Calculated properties

LaFe4Al8 (space group I4/mmm), at 5 GPa | HISS (remark: doubtful) | volume: 15.4 Å³/atom
Be2Hg2SeTe3 (space group P3m1, No. 156), biaxially strained by +2.4% in the (10-10) plane, cell otherwise fixed | PET-OMAD-S (machine-learned potential) | energy relative to the unstrained cell: 11.22 meV/atom | mean in-plane stress, positive in tension: 2.672 GPa
PbSiGe2 (space group Pmm2) | GGA-PBEsol | density of states within about 0.2 eV of the Fermi level: 0.125 states/eV per atom | shear modulus (Hill average): 30.02 GPa | Young's modulus (Hill average): 76.21 GPa | Poisson's ratio (Hill average): 0.269 | longitudinal speed of sound in a polycrystal: 3.959 km/s | transverse speed of sound in a polycrystal: 2.225 km/s
VBaNaF6 (space group P312, No. 149), biaxial ε∥ = +0.5%, (0001) plane | HSE06 | volume: 16.6 Å³/atom
V3PO7 (space group R3m), spins up-up-down | LDA+U | net moment: 0.18 μB/atom
Sc2PbZrO6 (space group R3) | r²SCAN | hole mass (harmonic mean over directions): 6.620 m_e | median energy of the optical transitions: 7.331 eV
B2 TiNi (space group Pm-3m, No. 221), P = 16 GPa | HSE03 | calculated band gap: 0.00 eV; vs expt.: TiNi (austenite, Pm-3m) at ambient pressure: band gap 0 eV (metallic, no gap)
In2CS (space group I-42d, No. 122), [110] axis strained uniaxially by +1.5% | HSE06 | calculated smallest direct gap: 1.494 eV | median energy of the optical transitions: 5.877 eV | energy relative to the unstrained cell: 1.536 meV/atom | uniaxial stress, positive in tension: 1.543 GPa
In2PbMnCl6 (space group R-3) | MS2 (remark: doubtful: it includes the strain energy of another functional's geometry) | energy of formation: -1.02 eV/atom
CuAuMn (space group I4mm, No. 107) | PET-OMat-S (machine-learned potential) | lowest optical phonon at the zone centre (negative if imaginary): 141.9 cm⁻¹
NiSrSO6 (space group P312, No. 149), biaxial ε∥ = +1%, (0001) plane | HSE06 | mean electron mass: 2.67 m_e
orthorhombic silicon disulfide (space group Ibam, No. 72) | rev-vdW-DF2 (remark: doubtful: it relaxed to a cell whose proportions differ from the given one's by over 8%) | volume: 24.1 Å³/atom; vs expt.: volume 24.96 Å³/atom (diffraction)